{"compound": "trigonal Te", "space_group": "P3221", "system": "(0001) surface, 4.0 Å film", "method": "DFT (LDA)", "surface energy [J/m2]": 0.70}
{"compound": "MgBrI", "system": "freestanding sheet", "method": "revPBE+D3(BJ)", "remark": "doubtful", "electron affinity [eV]": 2.03}
{"compound": "W2S3Se", "space_group": "P3m1, no. 156", "system": "neutral Se-site vacancy, 24-atom cell, μ_i = μ_i(pure element)", "method": "PET-MAD-S 1.6+D3(BJ) (machine-learned potential)", "E_form [eV]": 3.04}
{"compound": "Be3Cu", "space_group": "C2/m, no. 12", "system": "(001) surface plane, slab thickness = 12.8 Å", "method": "DFT-PBEsol", "remark": "doubtful: it includes the strain energy of another functional's geometry", "surface energy [J/m2]": 2.33}
{"compound": "BaNCSI", "space_group": "P2_1/m, no. 11", "method": "DFT-PBEsol", "average volume per atom [Å3/atom]": 25.9}
{"compound": "HfTiN2", "space_group": "P4/mmm, no. 123", "system": "(110) surface plane, slab thickness = 8.8 Å", "method": "DFT (LDA)", "vacuum work function [eV]": 2.71}
{"compound": "TaNb3P4", "space_group": "C2, no. 5", "system": "neutral antisite Nb on the Ta sublattice, 32-atom cell, μ_i = μ_i(pure element)", "method": "SCAN", "remark": "doubtful: it includes the strain energy of another functional's geometry", "E_form [eV]": -0.19}
{"compound": "GaAl4P2Sb3", "space_group": "Cm, no. 8", "system": "substitutional As on the P site (site 1 of 2), 1/6 substitution", "method": "HSE06@PBE", "calculated widest gap in the density of states around E_F [eV]": 0.912, "calculated HOMO-LUMO energy gap ΔE_HL [eV]": 0.912}
{"compound": "LaPd2Zn", "space_group": "P6_3/mmc, no. 194", "system": "neutral La-site vacancy, 32 atoms/cell", "method": "LAK", "DOS near E_F (about ±0.4 eV) [states/eV per atom]": 0.423}
{"compound": "Al5As4Sb", "space_group": "I-4m2, no. 119", "system": "neutral Al-site vacancy (site 2 of 3), 30-atom cell, μ_i = μ_i(pure element)", "method": "DFT-PBEsol", "E_form [eV]": 3.90}
{"compound": "SbInSe2Te", "system": "freestanding sheet", "method": "DFT-HSE06", "calculated E_g [eV]": 1.09}
{"compound": "AgCuBr2", "space_group": "R3m, no. 160", "method": "PBE+U", "CBM effective mass [m_e]": 0.21}
{"compound": "GeSiN2O", "space_group": "P21", "system": "(100) surface, 14.4 Å film", "method": "HSEsol", "ionization potential [eV]": 7.74}
{"compound": "half-Heusler ZrNiSn", "space_group": "F-43m", "system": "Cu substituting for Ni, 25% Cu", "method": "DFT-PBEsol", "length of lattice vector a [Å]": 6.091, "⟨d⟩ from the doped site to its 8 NNs [Å]": 2.664, "volume change per atom [%]": 1.046}
{"compound": "Co2AgCu2", "space_group": "C2/m, no. 12", "system": "(001) surface plane, slab thickness = 4.3 Å", "method": "EAM (force field)", "surface energy [J/m2]": 2.08}
{"compound": "KNaSe", "space_group": "F-43m", "system": "(110) surface, 7.7 Å film", "method": "PBE+D3(BJ)", "electron affinity [eV]": 1.69}
{"compound": "rhombohedral chromium(III) chloride", "system": "freestanding sheet, 1-layer slab", "method": "rev-vdW-DF2", "calculated E_g [eV]": 1.77, "experimental value": "CrCl3 (2D monolayer of edge-sharing CrCl6 octahedra, R-3): band gap = 2.68 eV (monolayer, film, 4.3 K, scanning tunnelling spectroscopy)"}
{"compound": "ZrTiSe4", "space_group": "P2/m, no. 10", "system": "freestanding sheet, 1-layer slab", "method": "r2SCAN+SOC", "remark": "doubtful", "DOS near E_F (about ±0.2 eV) [states/eV per atom]": 0.103}
{"compound": "AuCu3-type ScIn3", "method": "DFT (LDA)", "remark": "doubtful", "DOS near E_F (about ±0.2 eV) [states/eV per atom]": 0.515, "mean Fermi velocity ⟨v_F⟩ [10⁵ m/s]": 5.721}
{"compound": "w-BN", "space_group": "P63mc", "system": "(11-20) surface, 5.1 Å film", "method": "DFT-PBE", "surface energy [J/m2]": 2.08}
{"compound": "ZrHf2TiO8", "space_group": "C222, no. 21", "method": "MACE-MPA-0 (machine-learned potential)", "average volume per atom [Å3/atom]": 13.8}
{"compound": "Y4SeSTe4", "space_group": "Imm2, no. 44", "method": "DFT (LDA)", "harmonic mean of the directional hole effective masses [m_e]": 0.209, "maximum phonon frequency at Γ (simulation cell) [cm-1]": 352.6, "E_mix (ref. Y2SeTe2 and Y2STe2, both P-6m2) [meV atom⁻¹]": -1.745}
{"compound": "B1 yttrium nitride", "system": "(001) surface plane, slab thickness = 9.7 Å", "method": "DFT-PBEsol", "average nearest-neighbor distance ⟨d_NN⟩ [Å]": 2.330, "extent of the slab's atomic coordinates along the surface normal [Å]": 7.164, "shortest interatomic distance d_min [Å]": 2.322}
{"compound": "TaAsP", "space_group": "C2/m, no. 12", "system": "(110) surface plane, slab thickness = 12.3 Å", "method": "DFT-PBE", "vacuum work function [eV]": 5.03}
{"compound": "stishovite (silica)", "system": "(110) surface plane, slab thickness = 14.8 Å", "method": "DFT (LDA)", "ionization potential [eV]": 8.21, "experimental value": "SiO2 (amorphous): ionisation energy = 9.4 eV"}
{"compound": "Ag4SSe", "space_group": "Amm2, no. 38", "system": "substitutional Bi on the S site, 1/4 substitution", "method": "PET-OMat-S (machine-learned potential)", "substitution energy E_sub [eV]": 1.29}
{"compound": "AlIn2GaP4", "space_group": "Pm, no. 6", "system": "substitutional Si on the P site (site 2 of 4), 25% Si doping", "method": "PBEsol+D3(BJ)", "calculated widest gap in the density of states around E_F [eV]": 0.304, "calculated HOMO-LUMO energy gap ΔE_HL [eV]": 0.000, "experimental value": "undoped Al0.25Ga0.25In0.5P (alloy, F-43m): band gap = 2.25 eV (disordered alloy, at direct-indirect crossover composition)"}
{"compound": "Cs4Ag3AuO4", "space_group": "Fmm2, no. 42", "method": "DFT-PBEsol", "transverse sound velocity v_t of the polycrystalline aggregate [km s⁻¹]": 1.251, "Debye temperature derived from elastic moduli [K]": 140.7}
{"compound": "NiAl", "space_group": "P213", "method": "PW91", "DOS near E_F (about ±0.2 eV) [states/eV per atom]": 0.313}
{"compound": "TlPb", "space_group": "R-3m, no. 166", "system": "(11-20) surface plane, slab thickness = 5.1 Å", "method": "DFT (LDA)", "calculated E_g [eV]": 0.00}
{"compound": "nickel oxide (NiO)", "space_group": "R-3m, no. 166", "system": "neutral Ni-site vacancy, 28 atoms/cell", "method": "DFT-PBEsol", "total spin magnetic moment of the cell [μ_B]": 0.000, "maximum site-projected spin moment [μ_B]": 1.265}
{"compound": "Li5GaN2Te", "space_group": "P4/mmm, no. 123", "system": "substitutional Cl on the Te site, 1/4 substitution", "method": "DFT-PBEsol", "length of lattice vector a [Å]": 4.305, "c-axis length [Å]": 7.389, "⟨d⟩ from the doped site to its 12 NNs [Å]": 2.862, "volume change per atom [%]": -1.439}